* orthorhombic AgF7Mn3 (#74): PBE+U volume 14.3 Å³/atom
* ZnGeN2 (P3m1), on the lattice of ZnSiN2: PBE lowest optical phonon at the zone centre (negative if imaginary) 105.8 cm⁻¹
* tetragonal AsLiPb (#131): optB88-vdW volume 29.5 Å³/atom
* Cu2NiSn (Fm-3m): LDA formation energy 0.07 eV/atom; vs expt.: Cu2NiSn (alloy, Fm-3m): formation enthalpy -56.39 kJ/mol (298 K, tin solution drop calorimetry)
* monoclinic Ge3IrPd3Pt2 (#6), +1.5% (010) biaxial strain: PBEsol volume 15.1 Å³/atom
* FePtGeSi (P21): PBE (remark: doubtful) volume 14.2 Å³/atom
* rhombohedral HfN5Ti2Zr2 (#160), +1.5% (0001) biaxial strain: PBEsol (remark: doubtful) energy relative to the unstrained cell 7.160 meV/atom
* tetragonal GeHfO4 (#115): PBEsol formation energy -2.40 eV/atom
* tetragonal AgInSn (#107): PBE (remark: doubtful) density of states within about 0.2 eV of the Fermi level 0.458 states/eV per atom, mean Fermi velocity 10.64 10⁵ m/s
* cubic FeNi (#221): PBE formation energy 0.08 eV/atom
* Se2Sn, two-dimensional structure, uniaxial ΔL/L_0 = -1.2% along the in-plane direction orthogonal to a shortest lattice vector: PET-OMat-S (machine-learned potential) (remark: without LO-TO splitting) highest zone-center phonon frequency 252 cm-1
* orthorhombic BCoFe (#57), uniaxial [001] strain of +1.5%, laterally clamped: PBE net magnetic moment 1.02 μB/atom